crystal  space group  system  theory  remark  result  lab value
intermetallic CaPtNiGa₂  #119  -  AM05  -  average volume per atom 17.2 Å³/atom  -
intermetallic Pt₃Cd₂Cu  #164  -  MACE-MPA-0 (machine-learned potential)  -  average volume per atom 16.3 Å³/atom  -
LaMo2B2N  I4/mmm  -  r²SCAN-L  -  DOS within ~0.2 eV of EF 0.342 states/eV per atom  -
mercury silver aluminum sulfide Hg₂AgAlS₄  #121  -  DFT (r2SCAN)  -  frequency of the lowest Γ-point optical mode (negative values denote imaginary frequencies) 24.61 cm⁻¹  -
SnNb₄C₂P  #187  cell parameters taken from Nb₄GaC₂P  optB88-vdW  -  DOS within ~0.2 eV of EF 0.420 states/eV per atom  -
LuInOSe2  P4/nmm  -  DFT (r2SCAN)  -  frequency of the lowest Γ-point optical mode (negative values denote imaginary frequencies) 24.01 cm⁻¹  -
Bi₄S₄ICl₃  #156  -  HSEsol  doubtful: it includes the strain energy of another functional's geometry  formation energy referenced to the P3m1 phases of BiSCl and BiSI 0.659 meV per atom  -
aluminum tungsten carbide AlW₂C₂  #71  -  DFT-PBEsol  -  DOS within ~0.2 eV of EF 0.319 states/eV per atom; shear modulus (VRH average) 127.8 GPa; Hill Young's modulus EH 329.1 GPa; Poisson's ratio (Hill) 0.288; polycrystalline longitudinal sound velocity 5.924 km/s; polycrystalline transverse sound velocity 3.232 km/s  -
tetragonal GaAgS₂  -  (110) in-plane biaxial strain of +3%  DFT (r2SCAN)  -  average volume per atom 22.2 Å³/atom  unstrained GaAgS2 (I-42d): volume 21.30 Å³/atom (diffraction)
CdHg4Zn3S8  R3m  -  PET-OMat-S (machine-learned potential)  without LO-TO splitting  top zone-centre optical mode 311 cm⁻¹  -
intermetallic NbZn₂  #139  -  DFT (r2SCAN)  -  density 8.184 g cm⁻³; average nearest-neighbor distance 2.673 Å; a-axis lattice constant 2.864 Å; lattice parameter c 11.07 Å; ⟨dNN⟩ (Zn site, 12-fold coordination) 2.759 Å  -
intermetallic Ta₂V₃Nb  #166  -  DFT (LDA)  -  DOS within ~0.2 eV of EF 1.154 states/eV per atom  -
ZrV₄S₅Se₅  #156  -  DFT (LDA)  -  DOS within ~0.4 eV of EF 0.708 states/eV per atom; spin polarization P close to the Fermi level 27.38 %; highest spin magnetic moment among all atomic sites 0.957 μ_B  -
As₂O₃  #62  -  r²SCAN+D3(BJ)  -  frequency of the lowest Γ-point optical mode (negative values denote imaginary frequencies) -134.8 cm⁻¹  -
Sn2OFBr  Cmme  -  DFT (r2SCAN)  -  average volume per atom 20.5 Å³/atom  -
magnesium cadmium sulfide Mg₂Cd₃S₅  #160  (0001) in-plane biaxial strain of -0.75%  MN15  -  calculated lowest direct band-gap energy E_dir 4.030 eV  -
intermetallic CuInSn  #10  cell parameters taken from AgInSn  DFT-PBEsol  -  average nearest-neighbor distance 2.848 Å; ⟨dNN⟩ (Cu site, 11-fold coordination) 2.933 Å  -
magnesium zinc fluoride MgZn₃F₈  #71  -  DFT (LDA)  -  average volume per atom 11.1 Å³/atom  -
NaK₂OI  #123  -  DFT-PBEsol  doubtful  orientationally averaged electronic relative permittivity εr,∞ 3.475; average κL at 300 K 1.418 W m⁻¹ K⁻¹; κph(300 K) perpendicular to the c axis 1.147 W m⁻¹ K⁻¹; κL,c(300 K) 1.959 W m⁻¹ K⁻¹; isotopically pure lattice thermal conductivity κ_pure at 300 K, averaged over x, y and z 1.419 W m⁻¹ K⁻¹; n_avg (long-wavelength limit, mean over directions) 1.864  -
Ti₂VS₃Se₃  #156  -  rVV10  -  net magnetization 0.09 Bohr magnetons per atom  -
Mg5SSe4  I4/mmm  +1.5% biaxial strain in the (001) plane, other dimensions held  hybrid DFT (HSE06)  -  calculated lowest direct band-gap energy E_dir 2.874 eV  -
intermetallic TaAu₂  #194  -  hybrid DFT (HSE06)  -  formation energy per atom 0.15 eV per atom  -
PbThCs₂SeS₃  #6  -  PBEsol+SOC  doubtful: it includes the strain energy of another functional's geometry  formation energy per atom -1.34 eV per atom  -
tungsten aluminum boride W₄AlB  #97  -  LAK  -  DOS within ~0.4 eV of EF 0.499 states/eV per atom  -